Simulation summary

1. WTaS3Se (#1), In at the Ta position (next to 6 S), 1/4 substitution: DFT-LDA (remark: doubtful: the cells may differ in a second way, such as a distortion that only some of them made, so their differences needn't come from the stated change) density of states within about 0.4 eV of the Fermi energy 0.471 states/eV per atom
2. Pd5Se4 (P21/c): r2SCAN meta-GGA density of states within about 0.4 eV of the Fermi energy 0.432 states/eV per atom
3. intermetallic Ba5CaMg4 (#123): r2SCAN meta-GGA density of states within about 0.4 eV of the Fermi energy 1.026 states/eV per atom
4. intermetallic ZrCo4Au (#216), Ir at the Co position, 1/16 substitution: DFT (PBEsol) density of states within about 0.4 eV of the Fermi energy 1.251 states/eV per atom, spin polarisation in the vicinity of the Fermi level -62.64 %, maximum site-projected spin moment 1.364 μB
5. BaPdPb3 (Fmm2): rMS-RPBEl density of states within about 0.4 eV of the Fermi energy 0.385 states/eV per atom
6. TaSe2 (Cm): DFT-LDA density of states within about 0.4 eV of the Fermi energy 0.665 states/eV per atom
7. Hf2NiSi3 (hafnium nickel silicide) (#69): HSE06 hybrid DFT density of states within about 0.4 eV of the Fermi energy 0.193 states/eV per atom
8. Mg7CuO8 (P4/mmm): HISS density of states within about 0.4 eV of the Fermi energy 0.072 states/eV per atom
9. palladium (Pd): r²SCAN-L density of states within about 0.4 eV of the Fermi energy 1.819 states/eV per atom
10. Ta3Pd (Pm-3n), neutral Pd-on-Ta antisite, 32-atom cell: r2SCAN meta-GGA density of states within about 0.4 eV of the Fermi energy 0.853 states/eV per atom
11. Y2TeSe (#99): OFR2 density of states within about 0.4 eV of the Fermi energy 0.518 states/eV per atom
12. Zr5C3N2 (C2/m), Nb substituting for Zr (site 3 of 3), 1 in 15: HSEsol density of states within about 0.4 eV of the Fermi energy 0.206 states/eV per atom
13. CaYPd6 (P4/mmm), La substituting for Ca, 1 in 4: r2SCAN meta-GGA density of states within about 0.4 eV of the Fermi energy 0.600 states/eV per atom
14. intermetallic MgZrAuAg (#216), Ta at the Zr position, 1/8 substitution: DFT (PBEsol) density of states within about 0.4 eV of the Fermi energy 0.449 states/eV per atom
15. Ru3NbTa2GeSi2 (#38): r2SCAN meta-GGA density of states within about 0.4 eV of the Fermi energy 0.586 states/eV per atom
16. Nb8CN4 (#123), P at the N position, P doping level: 12.5%: MVS density of states within about 0.4 eV of the Fermi energy 0.527 states/eV per atom
17. VMoSe2Te2 (#6): optB86b-vdW density of states within about 0.4 eV of the Fermi energy 0.634 states/eV per atom, spin polarisation in the vicinity of the Fermi level -9.72 %, maximum site-projected spin moment 0.465 μB
18. intermetallic Mg2YPd5 (#139), neutral Pd vacancy (next to 4 Mg, 6 Pd and 2 Y), supercell size: 32 atoms: DFT (PBEsol) density of states within about 0.4 eV of the Fermi energy 0.354 states/eV per atom
19. intermetallic CaZn (#63), neutral Zn vacancy, supercell size: 24 atoms: r2SCAN meta-GGA density of states within about 0.4 eV of the Fermi energy 0.734 states/eV per atom
20. YCo2P2 (yttrium cobalt phosphide) (#129), Ru at the Co position (4-fold site), 1/16 substitution: r2SCAN meta-GGA (remark: doubtful) density of states within about 0.4 eV of the Fermi energy 0.433 states/eV per atom, spin polarisation in the vicinity of the Fermi level 3.60 %, total spin magnetic moment of the cell 2.801 μB, maximum site-projected spin moment 0.802 μB
21. SnCo3Ge2 (tin cobalt germanide) (#191), In at the Sn position, 1/6 substitution: r²SCAN+SOC density of states within about 0.4 eV of the Fermi energy 0.493 states/eV per atom
22. UFeSi (uranium iron silicide) (#62): DFT (PBEsol) density of states within about 0.4 eV of the Fermi energy 1.556 states/eV per atom
23. LiUN2 (lithium uranium nitride) (#141): r2SCAN meta-GGA density of states within about 0.4 eV of the Fermi energy 0.285 states/eV per atom, spin polarisation in the vicinity of the Fermi level 96.24 %, maximum site-projected spin moment 1.075 μB
24. Ba2Pt3CuGe4 (barium platinum copper germanide) (#115): DFT (PBEsol) density of states within about 0.4 eV of the Fermi energy 0.510 states/eV per atom
25. NbHfCN (#156): SOGGA density of states within about 0.4 eV of the Fermi energy 0.324 states/eV per atom
26. Sr2Au3Al4Sb (strontium gold aluminum antimonide) (#115): rev-vdW-DF2 density of states within about 0.4 eV of the Fermi energy 0.425 states/eV per atom
27. NbCo8 (Immm): r2SCAN meta-GGA density of states within about 0.4 eV of the Fermi energy 0.948 states/eV per atom, spin polarisation in the vicinity of the Fermi level -55.87 %, maximum site-projected spin moment 1.673 μB
28. La2Cu3GaGe4 (lanthanum copper gallium germanide) (#115): r²SCAN+D3(BJ) density of states within about 0.4 eV of the Fermi energy 0.245 states/eV per atom
29. intermetallic PtMn (#123): HSE06 hybrid DFT density of states within about 0.4 eV of the Fermi energy 0.282 states/eV per atom, maximum site-projected spin moment 4.260 μB [experiment: ordered moment 4.3 μB (powder, for Mn, 295 K, neutron diffraction)]
30. Sc2La2Ge2N (#139), neutral antisite La on the Sc sublattice, supercell size: 35 atoms: r²SCAN+SOC density of states within about 0.4 eV of the Fermi energy 0.594 states/eV per atom
31. YbPdPb (P-62m): DFT-LDA density of states within about 0.4 eV of the Fermi energy 0.459 states/eV per atom
32. intermetallic CaLaPt4Sn2 (#187): optB88-vdW density of states within about 0.4 eV of the Fermi energy 0.499 states/eV per atom